## rhombohedral AuCs4RbP2 (R-3m, no. 166)
PBEsol results
remark: without LO-TO splitting
maximum zone-center phonon frequency (no LO-TO splitting): 295 cm⁻¹

## tetragonal AuRh2Ge (P4/mmm, no. 123), in the unit cell of Rh2CuGe
r2SCAN results
remark: without LO-TO splitting
maximum zone-center phonon frequency (no LO-TO splitting): 306 cm⁻¹

## tetragonal ZnAg2 (I4/mmm, no. 139), (100) in-plane biaxial strain of +2.4%, no out-of-plane cell relaxation
PBEsol results
remark: without LO-TO splitting
maximum zone-center phonon frequency (no LO-TO splitting): 155 cm⁻¹

## orthorhombic Mg3PbSe2Te2 (Amm2, no. 38)
r2SCAN results
remark: without LO-TO splitting
maximum zone-center phonon frequency (no LO-TO splitting): 282 cm⁻¹

## tetragonal AlTa8 (I4/mmm, no. 139), under biaxial strain of +1% in the (001) plane
PET-OMAD-S (machine-learned potential) results
remark: without LO-TO splitting
maximum zone-center phonon frequency (no LO-TO splitting): 303 cm⁻¹

## rhombohedral Cr3N2 (R-3m, no. 166)
MACE-MPA-0 (machine-learned potential) results
remark: without LO-TO splitting
maximum zone-center phonon frequency (no LO-TO splitting): 459 cm⁻¹

## Ba4SeTe3 (Pmmm), at 6 GPa
r²SCAN+D4 results
remark: without LO-TO splitting
maximum zone-center phonon frequency (no LO-TO splitting): 147 cm⁻¹

## Co2NiSi3 (C2/m)
PBEsol results
remark: without LO-TO splitting
maximum zone-center phonon frequency (no LO-TO splitting): 423 cm⁻¹

## cubic SnTi3 (Pm-3m, no. 221), under biaxial strain of -1.6% in the (001) plane
BEEF-vdW results
remark: without LO-TO splitting
maximum zone-center phonon frequency (no LO-TO splitting): 254 cm⁻¹

## monoclinic MoZr5 (C2/m, no. 12)
r2SCAN results
remark: without LO-TO splitting
maximum zone-center phonon frequency (no LO-TO splitting): 196 cm⁻¹

## trigonal AlGa5N2P4 (P3m1, no. 156)
PET-OMat-S+D3(BJ) (machine-learned potential) results
remark: without LO-TO splitting
maximum zone-center phonon frequency (no LO-TO splitting): 605 cm⁻¹

## PtSe (R3m), +3% biaxial strain in the (0001) plane, other dimensions held
r2SCAN results
remark: without LO-TO splitting
maximum zone-center phonon frequency (no LO-TO splitting): 206 cm⁻¹

## zinc-blende InP
Vashishta (force field) results
remark: without LO-TO splitting
maximum zone-center phonon frequency (no LO-TO splitting): 320 cm⁻¹
experiment: highest zone-centre phonon = 305 cm⁻¹ (zinc blende, single crystal, 300 K, Raman scattering)

## Au2CdSnS4 (I-42m)
PBEsol results
remark: without LO-TO splitting
maximum zone-center phonon frequency (no LO-TO splitting): 308 cm⁻¹

## tetragonal In2Cu2Co2TiZr (P-4m2, no. 115), (110) in-plane biaxial strain of +1.6%, no out-of-plane cell relaxation
PET-MAD-S 1.6 (machine-learned potential) results
remark: without LO-TO splitting
maximum zone-center phonon frequency (no LO-TO splitting): 219 cm⁻¹

## tetragonal Al2TeSe4 (I4/m, no. 87)
SOGGA results
remark: without LO-TO splitting
maximum zone-center phonon frequency (no LO-TO splitting): 403 cm⁻¹

## tetragonal BiCu2LiS4 (I-42m, no. 121), under biaxial strain of +1.5% in the (001) plane
HSE06 results
remark: without LO-TO splitting
maximum zone-center phonon frequency (no LO-TO splitting): 358 cm⁻¹

## monoclinic MoTaGe2Si2 (C2/m, no. 12)
PBEsol results
remark: without LO-TO splitting
maximum zone-center phonon frequency (no LO-TO splitting): 350 cm⁻¹

## cubic MoYRa2O6 (Fm-3m, no. 225), under biaxial strain of +1.5% in the (001) plane
r2SCAN results
remark: without LO-TO splitting
maximum zone-center phonon frequency (no LO-TO splitting): 733 cm⁻¹

## tetragonal PbGeO4 (I41md, no. 109)
PET-OMat-S (machine-learned potential) results
remark: without LO-TO splitting
maximum zone-center phonon frequency (no LO-TO splitting): 691 cm⁻¹

## orthorhombic Ru3TiTa (Cmcm, no. 63)
r2SCAN results
remark: without LO-TO splitting
maximum zone-center phonon frequency (no LO-TO splitting): 308 cm⁻¹

## orthorhombic PtV5 (Cmmm, no. 65)
HSE06 results
remark: without LO-TO splitting
maximum zone-center phonon frequency (no LO-TO splitting): 349 cm⁻¹

## monoclinic Li3NaB2F10 (C2/m, no. 12), (001) in-plane biaxial strain of +1%, no out-of-plane cell relaxation
PET-OMat-S (machine-learned potential) results
remark: without LO-TO splitting
maximum zone-center phonon frequency (no LO-TO splitting): 1048 cm⁻¹

## orthorhombic HgMg3S4 (Cmmm, no. 65), under +1.8% shear between [100] and [010]
HISS results
remark: without LO-TO splitting
maximum zone-center phonon frequency (no LO-TO splitting): 328 cm⁻¹

## monoclinic PtSnZrS6 (Cm, no. 8)
rVV10 results
remark: without LO-TO splitting
maximum zone-center phonon frequency (no LO-TO splitting): 350 cm⁻¹

## rhombohedral Al2In3N4As (R3m, no. 160), under biaxial strain of -2% in the (10-10) plane
PBEsol results
remark: without LO-TO splitting
maximum zone-center phonon frequency (no LO-TO splitting): 738 cm⁻¹

## rhombohedral Ga4ZnP4S (R3m, no. 160)
HSE06 results
remark: without LO-TO splitting
maximum zone-center phonon frequency (no LO-TO splitting): 387 cm⁻¹

## orthorhombic Ti3C (Cmmm, no. 65)
MACE-MPA-0 (machine-learned potential) results
remark: without LO-TO splitting
maximum zone-center phonon frequency (no LO-TO splitting): 510 cm⁻¹

## orthorhombic GaTi2In3Pd6 (Cmmm, no. 65)
PBEsol results
remark: without LO-TO splitting
maximum zone-center phonon frequency (no LO-TO splitting): 266 cm⁻¹

## orthorhombic V2WNbSi4 (Pmm2, no. 25)
PET-MAD-S 1.6 (machine-learned potential) results
remark: doubtful: it relaxed to a cell whose proportions differ from the given one's by over 8%; without LO-TO splitting
maximum zone-center phonon frequency (no LO-TO splitting): 425 cm⁻¹

## orthorhombic IrV, -2.4% [010] uniaxial strain
PET-OMat-S (machine-learned potential) results
remark: without LO-TO splitting
maximum zone-center phonon frequency (no LO-TO splitting): 306 cm⁻¹

## tetragonal Ir2CaSiGe (I4mm, no. 107), under biaxial strain of -1% in the (100) plane
PBEsol results
remark: without LO-TO splitting
maximum zone-center phonon frequency (no LO-TO splitting): 427 cm⁻¹